Simulation summary

| formula | symmetry | case | theory | remark | result | observed |
|---|---|---|---|---|---|---|
| Hf₃C₂N | Immm | - | SevenNet-0 (machine-learned potential) | without LO-TO splitting | ω_max(Γ) 568 cm⁻¹ | - |
| h-BN-type MgO | - | neutral Mg vacancy (V_Mg), 32 atoms per supercell | DFT (PBE) | doubtful | total spin magnetic moment of the cell 1.926 Bohr magnetons | - |
| Ta2AsP | Imm2 | (010) surface, 8.5 Å film | RPBE | doubtful: it includes the strain energy of another functional's geometry | surface energy σ 2.4 J/m^2 | - |
| hcp Co(0001) | - | slab thickness = 14.1 Å | DFT (PBEsol) | - | net spin moment 1.7 μB/atom | - |
| B₄N₃P(010) | Cm | slab thickness = 6.8 Å | PET-OMat-S (machine-learned potential) | - | surface energy σ 1.1 J/m^2 | - |
| tin platinum sulfide SnPt₂S₆ | P3̄1m | 2D form, number of layers: 2 | PBE+D3(BJ) | - | E_vac − E_CBM 4.7 eV | - |
| lead tin sulfide PbSnS₂ | Amm2 | - | r2SCAN meta-GGA | - | V/N 26 A^3/atom | - |
| calcite-type InBO₃ | - | neutral H interstitial defect (Hᵢ), relative to the pure elements, supercell of 40 atoms | r2SCAN meta-GGA | - | defect formation enthalpy ΔHf 2.5 eV | - |
| L12 VIr₃ | - | neutral H interstitial defect (Hᵢ), 32 atoms per supercell | r²SCAN+rVV10 | - | density of states within about 0.4 eV of the Fermi energy 0.576 states/eV per atom | - |
| copper zinc oxide CuZnO₂ | P3m1 | neutral Zn-on-Cu antisite (Zn_Cu) (site 3 of 3), 48 atoms per supercell | DFT (PBEsol) | - | density of states within about 0.4 eV of the Fermi energy 0.675 states/eV per atom | - |
| Pb₂GeSn | R3m | Ge-site Sb (Sb_Ge), doped with 25% antimony | DFT (PBEsol) | - | density of states within about 0.4 eV of the Fermi energy 0.269 states/eV per atom | - |
| rock-salt ZnO | Fm-3m | (001) surface, 12.8 Å film | PBEsol+D3(BJ) | - | calculated minimum vertical band gap 2.607 eV | bulk ZnO (P63mc): band gap = 3.37 eV (powder, 10 K, photoluminescence) |